Calculated properties

Task: estimate the PBEsol result for the (11-20) ordered Mg0.5Hg0.5Te surface (R3m, no. 160) (film thickness 9.2 Å).
Answer: calculated smallest direct gap 1.299 eV

Q: What does PBEsol give for the (001) HfMoSi surface (Pnma, no. 62) (film thickness 4.1 Å)?
A: The mean distance to the nearest neighbour is 2.578 Å, the distance between the film's outermost nuclei is 2.378 Å and the shortest distance between two atoms is 2.497 Å.

Q: What does PBEsol give for C15b ZrNi5 (remark: doubtful)?
A: The density of states within about 0.4 eV of the Fermi level is 1.102 states/eV per atom and the spin polarisation near the Fermi level is -10.47 %.

Task: estimate the r2SCAN result for a neutral I antisite on the P site (I_P) in Ca3PI3 (Pm-3m, no. 221) (periodic cell with 28 atoms).
Answer: calculated widest gap near the Fermi level 2.243 eV and calculated gap between filled and empty levels 0.000 eV

Task: estimate the PBEsol result for ordered Ga0.5Al0.5P (P3m1, no. 156).
Answer: hole mass (harmonic mean over directions) 0.321 m_e and highest zone-centre vibration of the computed cell 436.7 cm⁻¹

Q: What does HSE06@PBE give for CaMgO4 (P21/c, no. 14)?
A: The calculated band gap is 5.85 eV.

Task: estimate the PET-OMAD-S (machine-learned potential) result for the (11-20) AlN surface (film thickness 6.3 Å).
Answer: surface energy 2.34 J/m²

As measured, LiNbO3 (rhombohedral, R3c) has a formation enthalpy of -1342 kJ/mol (powder, 298 K, oxide melt solution calorimetry with thermochemical cycle).
Task: estimate the MS2 result for ilmenite-type LiNbO3 (remark: doubtful: it includes the strain energy of another functional's geometry).
Answer: energy of formation -2.61 eV per atom

Experiment gives TiPdGe (P-62m) a volume of 15.52 Å³/atom (293 K, diffraction).
Task: estimate the PET-OMat-S (machine-learned potential) result for TiPdGe (P-62m, no. 189).
Answer: volume 15.9 Å³ per atom

Task: estimate the LDA result for a neutral C interstitial in TiSiC2 (P3m1) (under +2% of biaxial strain in the (0001) plane (on the ordered crystal's own axes), 32-atom cell).
Answer: calculated widest gap near the Fermi level 0.576 eV and calculated gap between filled and empty levels 0.576 eV

Q: What does r²SCAN+D3(BJ) give for a two-dimensional structure of BiSbTe3 (R3m, no. 160) (1-layer)?
A: The hole mass (harmonic mean over directions) is 0.391 m_e.

Task: estimate the PBE+D3(BJ) result for a sheet of ZrSn2Se6 (C2/m) (1 layer).
Answer: energy of formation -0.55 eV per atom